Simulation summary

CsNaS in P4/nmm by GGA-PBEsol => enthalpy of formation -1.1 eV per atom
Ca4N4SeS in C2 by DFT-LDA => D(E) averaged from about 0.4 eV below to about 0.4 eV above E_F 0.526 states/eV per atom, maximum zone-centre vibrational frequency of the computational cell 1598 1/cm
CaAlAsO in P63mc by GGA-PBEsol => orientationally averaged refractive index in the long-wavelength limit 2.584, Δn (n_e − n_o) -0.465
CsAgS in P63/mmc by vdW-DF3-opt2 => electron effective mass 0.10 m_e
Na2SrGeBr6 in R3, fixed Na2SrSnBr6 cell by GGA-PBEsol => lowest optical phonon frequency at Γ (imaginary shown as negative) 45.75 1/cm
SrIrZn in Imma by GGA-PBEsol => enthalpy of formation -0.2 eV per atom
NaRbSeO4 in I-4 by SevenNet-l3i5 (machine-learned potential) => lowest optical phonon frequency at Γ (imaginary shown as negative) 28.22 1/cm
V4Ni in C2/m, -1.5% biaxial strain in the (001) plane by GGA-PBEsol => mean atomic volume 12 Å^3/atom
Be4MgSe4Te in Imm2 by PET-OMat-S (machine-learned potential) (remark: without LO-TO splitting) => highest Γ-point phonon frequency 557 1/cm
Cu2SnS3 in Cc, -1% uniaxial deformation along [001] by GGA-PBEsol => distance from sulfur to the furthest atom in its first coordination sphere 2.519 Å, mean strain normal to the load axis 0.332 %
RbTlCuAuI4 in C2, -1% uniaxial deformation along [100] by HSE (remark: without LO-TO splitting) => highest Γ-point phonon frequency 241 1/cm
IrPt4 in I4/m, -1% uniaxial deformation along [110] by r²SCAN => lowest optical phonon frequency at Γ (imaginary shown as negative) 97.68 1/cm
Ni2CuSn in I4/mmm by DFT-LDA (remark: without LO-TO splitting) => highest Γ-point phonon frequency 250 1/cm
TaPd in P4/nmm, (001)-plane biaxial strain: -1.5% by EAM (force field) (remark: doubtful: it relaxed to a cell whose proportions differ from the given one's by over 8%) => lowest optical phonon frequency at Γ (imaginary shown as negative) 113.5 1/cm
KCdTlCl6 in P312 by HSE => enthalpy of formation -1.2 eV per atom
enargite-type Cu3PS4, (001)-plane biaxial strain: +0.8% by r²SCAN => mean atomic volume 17 Å^3/atom; vs measured: unstrained Cu3PS4 (Pmn21): volume = 17.52 Å³/atom (diffraction)
MnAu5 in Cmmm, fixed MnPd5 cell by HSE03 => computed bandgap energy 0.0 eV
K3ScNb2O8 in P-3m1 by HSE06+BSE => binding energy of the first direct exciton 1.317 eV, lowest bright exciton energy 4.470 eV, n(589 nm) with excitonic effects 1.939
MgBeSe2 in Cm by GGA-PBEsol => enthalpy of formation -1.0 eV per atom
CsAlC2O6 in R-3 by mBJ (remark: doubtful) => m_h* (harmonic average over directions) 6.512 m_e
Ba2Y2O5 in C2/m, -1.5% uniaxial deformation along [100] by optB86b-vdW => computed direct band gap 3.014 eV
AuI in C2/m by rVV10 => mean atomic volume 36 Å^3/atom; vs measured: AuI (P42/ncm): volume = 32.48 Å³/atom (diffraction)
KLiTe in Pnma by optPBE-vdW => enthalpy of formation -1.1 eV per atom
LaAl2GaN4 in Pmm2 by GGA-PBEsol => lowest optical phonon frequency at Γ (imaginary shown as negative) 107.3 1/cm, mean clamped-ion dielectric constant 6.929, orientationally averaged refractive index in the long-wavelength limit 2.632
MgScZnPt in P4mm by r²SCAN => mean atomic volume 17 Å^3/atom
KN3 in R-3m by GGA-PBEsol => c13 16.78 GPa, c33 52.16 GPa, c44 2.37 GPa, Poisson's ratio ν_H in the Hill approximation 0.390, polycrystalline longitudinal sound velocity 3.805 km/s, shear sound speed (polycrystalline) 1.615 km/s
LuCuAl in P63/mmc by HISS+SOC => computed bandgap energy 0.0 eV
IrAl3 in Cmcm by PET-MAD-S 1.6 (machine-learned potential) => mean atomic volume 15 Å^3/atom
TlNaTeBr4Cl2 in C2 by PET-OMAD-S+D3(BJ) (machine-learned potential) (remark: doubtful: it relaxed to a cell whose proportions differ from the given one's by over 8%; without LO-TO splitting) => highest Γ-point phonon frequency 243 1/cm
InB4PSbAs3 in P1 by r²SCAN => avg. distance from As to its 3 NNs 2.131 Å
TeO3 in R-3c, +3% uniaxial deformation along [0001] by HSE => computed direct band gap 2.630 eV
NaYAs2O7 in C2, -2% uniaxial strain along [100] by r²SCAN => lowest optical phonon frequency at Γ (imaginary shown as negative) 43.12 1/cm, mean clamped-ion dielectric constant 2.906, orientationally averaged refractive index in the long-wavelength limit 1.705